Simulation summary

Within PBE+U, Na3YV2O8 (P-3m1, no. 164) is found to have a unit cell dimension a of 5.915 Å and a cell length c of 7.038 Å.
PdNi3Ge4 (Pm, no. 6) ((010) in-plane biaxial strain of -2.4%, no out-of-plane cell relaxation) was studied in LDA, where its electronic DOS in a window of about ±0.2 eV centered on the Fermi energy equals 0.259 states/eV per atom, its E_strained − E_unstrained equals 17.32 meV per atom and its mean in-plane stress σ∥ (positive = tensile) equals -9.215 GPa.
Within PBEsol, BaSrZr2O6 (Amm2, no. 38) (uniaxial [010] strain of -0.75%) (remark: doubtful) is found to have a hole conductivity effective mass (directional harmonic mean) of 1.281 m0.
Measurements on PbTe (Fm-3m) find a volume of 33.61 Å³/atom (298 K, diffraction). Within PBE, rock-salt PbTe (Fm-3m, no. 225) is found to have an average volume per atom of 35 Å³ per atom.
MoSTe (P63mc, no. 186) was studied in HSE06@PBE, where its calculated electronic band gap equals 0.9 eV.
Within PBE, NaLiTaNbO6 (R3, no. 146) ((0001) biaxial strain, ε = +2.4%) (remark: doubtful) is found to have a hole conductivity effective mass (directional harmonic mean) of 3.077 m0.
Within r2SCAN, MgZn3O4 (Cm) is found to have an average volume per atom of 12 Å³ per atom.
Within PBEsol, W4N3 (I4/mmm, no. 139) is found to have an average volume per atom of 11 Å³ per atom.
Cd3Hg3Be5ZnS12 (P31m, no. 157) ((0001) biaxial strain, ε = -3%) was studied in MACE-MPA-0 (machine-learned potential), where its E_strained − E_unstrained equals 11.45 meV per atom and its mean in-plane stress σ∥ (positive = tensile) equals -3.108 GPa.
Experiment gives unstrained InN (P63mc) a band gap of 0.7 eV (300 K, direct). rock-salt InN (Fm-3m) (on the lattice of ScN) was studied in LDA (VWN), where its calculated electronic band gap equals 0.9 eV.
Bi5Sb3Se12 (Pm) was studied in PBE+D3(BJ), where its hole conductivity effective mass (directional harmonic mean) equals 2.385 m0.
Within SevenNet-l3i5 (machine-learned potential), InAlN2 (P3m1, no. 156) is found to have an average volume per atom of 13 Å³ per atom.
Within vdW-DF-cx, rhombohedral perovskite RbGeI3 ((10-10) biaxial strain, ε = +3%) is found to have a mean in-plane stress σ∥ (positive = tensile) of 0.694 GPa.
Within revPBE, Ga2AlP2Sb (Imm2, no. 44) ((001) biaxial strain, ε = -2.25%) is found to have a calculated Eg^dir of 0.908 eV.
CuAu-type InGaP2 was studied in PET-OMAD-S (machine-learned potential), where its average volume per atom equals 23 Å³ per atom.
Within HSE06@PBE, HfGe3Si2N8 (C2, no. 5) is found to have a calculated electronic band gap of 3.2 eV.